Simulation summary

| Formula | Space group | Theory | Result | observed |
|---|---|---|---|---|
| CaHgPb | No. 186 | r2SCAN | mass per unit volume 8.89 g/cm^3; formation energy with respect to competing phases -8 meV per atom; D(E_F) 0.17 per eV per atom | - |
| Cu4Au3 | No. 166 | r2SCAN | net magnetization 0.00 μB per atom | - |
| tetragonal potassium hexafluoroantimonate | No. 132 | r2SCAN+rVV10 | computed E_g (direct) 6.22 eV | - |
| Chevrel-phase SrMo6S8 | - | r2SCAN | cell volume per atom 19.4 Å^3/atom | volume 18.81 Å³/atom (diffraction) |
| K2PtCr9S16 | No. 2 | r2SCAN | net magnetization 0.00 μB per atom | - |
| LiCrSe2 | No. 164 | r2SCAN+rVV10 | formation energy from the elements -1.12 eV atom⁻¹ | - |
| KLiZnO2 | No. 12 | r2SCAN | mass per unit volume 3.75 g/cm^3; formation energy with respect to competing phases -31 meV per atom; atomisation energy per atom 3.63 eV atom⁻¹ | - |
| BaRuSi | No. 129 | r2SCAN+rVV10 | mass per unit volume 5.14 g/cm^3; atomisation energy per atom 5.19 eV atom⁻¹; D(E_F) 0.63 per eV per atom | - |